Calculated properties

At the HSE06 level, Al₂PtRu (#123) shows a N(E) within ~0.2 eV of E_F of 0.110 states/eV per atom.
At the PBEsol level, Cd₂TeSO₈ (#115) (under an applied pressure of 1 GPa) (remark: doubtful: the cell may not be fully relaxed) shows an electron band mass of 0.47 m0.
According to PBEsol+SOC, CuNpPO (#129) has a N(E) within ~0.2 eV of E_F of 1.281 states/eV per atom, a maximum local spin moment of 2.792 Bohr magnetons and a maximum on-site orbital magnetic moment (absolute value) of 2.325 Bohr magnetons.
According to PET-OMat-S (machine-learned potential), Sn₃Ge₄SeTe₆ (#12) has a mean atomic volume of 29 Å^3/atom.
According to r2SCAN+SOC, Bi₂Zr₃As (#63) (remark: doubtful: it includes the strain energy of another functional's geometry) has an E_form of -0.7 eV atom⁻¹.
In experiments on C28H15N5 (P-1) at ambient pressure, the volume is 10.91 Å³/atom (293 K, diffraction). According to LDA, C₂₈H₁₅N₅ (#2) (under an applied pressure of 1.5 GPa) has a mean atomic volume of 9 Å^3/atom.
According to r2SCAN+rVV10, PbH₃BrClF (#62) has an electron band mass of 1.63 m0.
Experimentally, unstrained Mn2V2O7 (C2/m) has a volume of 12.85 Å³/atom (diffraction). According to r2SCAN+rVV10, β-manganese pyrovanadate (#12) ((001)-plane biaxial strain: -1.6%) has a mean atomic volume of 12 Å^3/atom.
At the r2SCAN+rVV10 level, PtSnVSe₆ (#156) shows a N(E) within ~0.2 eV of E_F of 0.333 states/eV per atom, a near-E_F spin polarization of 74.02 % and a maximum local spin moment of 1.689 Bohr magnetons.
According to MEAM (force field), Cr2Fe5Ni (I4/mmm) has a mean atomic volume of 12 Å^3/atom.
According to r2SCAN, lithium aluminum disulfide (LiAlS₂) (#122) has an elastic tensor component C13 of 43.31 GPa, an elastic tensor component C33 of 67.50 GPa, an elastic tensor component C44 of 37.95 GPa, a Voigt-Reuss-Hill Poisson ratio ν_VRH of 0.289, a longitudinal sound velocity v_l (polycrystalline) of 6.304 km/s and a S-wave velocity of the polycrystalline material of 3.436 km/s.
At the PBEsol level, ordered Sn₀.₂₅Si₀.₂₅Ge₀.₅ (#25) shows a bulk modulus K of 63 GPa.
According to BEEF-vdW, NpRh2Ge2 (I4/mmm) (+4.5% uniaxial strain along [001]) (remark: doubtful: the cells may be in different spin or electronic states, so their differences needn't come from the stated change) has a N(E) within ~0.2 eV of E_F of 1.036 states/eV per atom, a near-E_F spin polarization of 56.20 %, a maximum local spin moment of 4.053 Bohr magnetons, a strain-induced change in total energy of -2.846 meV per atom and a uniaxial normal stress (compression negative) of 5.031 GPa.
According to r2SCAN+rVV10, carbonyl sulfide (COS) (#160) (under an applied pressure of 4.5 GPa) has a mean atomic volume of 16 Å^3/atom.
At the LDA level, Li₃POSe₃ (#8) (remark: doubtful: it includes the strain energy of another functional's geometry) shows an E_form of -1.2 eV atom⁻¹.
According to r2SCAN, Pd₃Fe₂Mn₂ (#44) (remark: doubtful: it relaxed to a cell whose proportions differ from the given one's by over 8%) has a N(E) within ~0.2 eV of E_F of 0.486 states/eV per atom, a near-E_F spin polarization of -40.66 % and a maximum local spin moment of 3.979 Bohr magnetons.
When LaTaO4 (Cmc21) is measured, the volume is 13.61 Å³/atom (diffraction). At the r2SCAN level, orthorhombic lanthanum tantalate shows a mean atomic volume of 14 Å^3/atom.
At the r2SCAN level, Al₃Ga₃Sb₂PAs₃ (#8) (uniaxial strain ε = +1.5% along [100]) shows a calculated electronic band gap of 1.2 eV.
At the HSE06 level, delafossite silver gallium oxide (#166) ((0001)-plane biaxial strain: +2.25%) (remark: doubtful) shows a directional harmonic mean hole mass ⟨1/m_h*⟩⁻¹ of 1.073 m0.
According to rMGGAC, TaRb₃Te₄ (#217) has an electron band mass of 0.90 m0.
According to PBEsol, Al₄CuCo₂Ru (#139) ((001)-plane biaxial strain: -1.5%) has a calculated electronic band gap of 0.0 eV.
At the r2SCAN level, CsCl-type InRh (#221) ((110)-plane biaxial strain: +1%, cell clamped out of plane) shows a N(E) within ~0.2 eV of E_F of 0.589 states/eV per atom, a ⟨v_F⟩ of 3.891 10⁵ m/s, a strain-induced change in total energy of 3.448 meV per atom and an average in-plane stress (tensile positive) of 3.518 GPa.
According to LDA+SOC, BaAgCu2 (R-3m) has an E_form of 0.0 eV atom⁻¹.
At the r2SCAN-L level, lutetium dodecaboride (LuB₁₂) (#225) shows a mean atomic volume of 8 Å^3/atom.